Calculated properties

Task: estimate the r2SCAN meta-GGA result for monoclinic lead sesquioxide (P21/c).
Answer: volume 16 Å³ per atom
Experiment gives it a volume of 15.28 Å³/atom (diffraction).

Q: What does r2SCAN meta-GGA give for tetragonal Tb3Mg11Ru2 (P4/mmm)?
A: The volume is 23 Å³ per atom.

Task: estimate the r2SCAN meta-GGA result for orthorhombic KBaLaI6 (Fdd2).
Answer: volume 57 Å³ per atom

Q: What does r2SCAN meta-GGA give for rhombohedral Cs2TlAgF6 (R-3m)?
A: The volume is 20 Å³ per atom.

Task: estimate the HSE06 hybrid DFT result for tetragonal Li2GaBSe4 (I-4).
Answer: volume 21 Å³ per atom

Task: estimate the DFT (PBE) result for cubic perovskite potassium zinc fluoride (Pm-3m).
Answer: volume 14 Å³ per atom
As measured, KZnF3 (Pm-3m) has a volume of 13.29 Å³/atom (diffraction).

Q: What does r²SCAN+rVV10 give for monoclinic CaGeO2(OH)2 (Cc)?
A: The volume is 10 Å³ per atom.

Task: estimate the DFT (PBE) result for trigonal K6AsI3 (P-31c).
Answer: volume 52 Å³ per atom

Q: What does r²SCAN+rVV10 give for hexagonal RbYS2 (P63/mmc)?
A: The volume is 27 Å³ per atom.
In the lab, RbYS2 (R-3m) shows a volume of 26.95 Å³/atom (302 K, diffraction).

Task: estimate the r2SCAN meta-GGA result for Mn4Ir4P (P4/nmm).
Answer: volume 14 Å³ per atom

Task: estimate the r²SCAN+rVV10 result for Ba5Sb4 (Cmce).
Answer: volume 41 Å³ per atom

Task: estimate the r2SCAN meta-GGA result for triclinic Li3MnFe4O8 (P1).
Answer: volume 11 Å³ per atom

Q: What does r2SCAN meta-GGA give for MnAuGe (P4/nmm)?
A: The volume is 18 Å³ per atom.

Task: estimate the r2SCAN meta-GGA result for rhombohedral Ca2Co3Zn6Al8 (R-3m).
Answer: volume 15 Å³ per atom

Q: What does r²SCAN+rVV10 give for triclinic Cs4Ti2Si2S11 (P1) (ISPIN = 1)?
A: The volume is 30 Å³ per atom.

Task: estimate the r2SCAN meta-GGA result for monoclinic Cs3Si2O3(OH)5 (Cm).
Answer: volume 16 Å³ per atom